smithsonite (ZnCO3) (R-3c) by HSEsol → B_0 141 GPa [experiment: bulk modulus = 124 GPa]
clinopyroxene CrLiGe2O6 (P21/c, no. 14) by BLYP → B_0 88 GPa
monoclinic WZnO4 by PBE+D3 → B_0 146 GPa [experiment: bulk modulus = 145 GPa (wolframite, powder, high-pressure x-ray diffraction)]
MnAl2O4 spinel (Fd-3m) by optB88-vdW → B_0 187 GPa [experiment: bulk modulus = 200 GPa (single crystal, Brillouin scattering)]
SnTi2C MAX phase by PBE0 → B_0 152 GPa [experiment: bulk modulus = 152 GPa (211 MAX phase, hexagonal, powder, 300 K, high-pressure synchrotron XRD in DAC)]
A15 Cr3Si by r²SCAN0 → B_0 108 GPa
cubic V3Si by vdW-DF2 → B_0 176 GPa [experiment: bulk modulus = 177 GPa]
zircon-type LuPO4 (I41/amd) by BLYP, Reuss's bound, as under hydrostatic pressure → B_0 128 GPa [experiment: bulk modulus = 169.3 GPa (Hill average of elastic constants measured by Brillouin scattering)]
rutile SnO2 (P42/mnm) by vdW-DF-cx → B_0 190 GPa [experiment: bulk modulus = 212.3 GPa (rutile)]
neighborite (MgNaF3) by optB86b-vdW → B_0 72 GPa [experiment: bulk modulus = 75.6 GPa (single crystal, Brillouin scattering)]
ScF3 (Pm-3m, no. 221) by B3LYP → B_0 94 GPa [experiment: bulk modulus = 60 GPa (powder, high-pressure diffraction in silicone oil)]
Ta (Im-3m, no. 229) by HSE06 hybrid DFT → B_0 204 GPa [experiment: bulk modulus = 196.3 GPa (bcc, polycrystal, 298 K)]
C15 Mo2Zr (Fd-3m, no. 227) by BLYP → B_0 174 GPa [experiment: bulk modulus = 200.4 GPa (C15, sample with 5% Mo second phase, 0.7% porosity, ultrasonic velocities)]
rhombohedral Sb2Te3 by r²SCAN, Reuss's bound, as under hydrostatic pressure → B_0 17 GPa [experiment: bulk modulus = 44.8 GPa (single crystal)]
rock salt PbSe by vdW-DF-cx → B_0 54 GPa [experiment: bulk modulus = 47.9 GPa (rock salt, 298 K, high-pressure neutron powder diffraction)]
åkermanite (MgCa2Si2O7) by DFT (PBE) → B_0 85 GPa [experiment: bulk modulus = 93.5 GPa (powder, synchrotron X-ray diffraction)]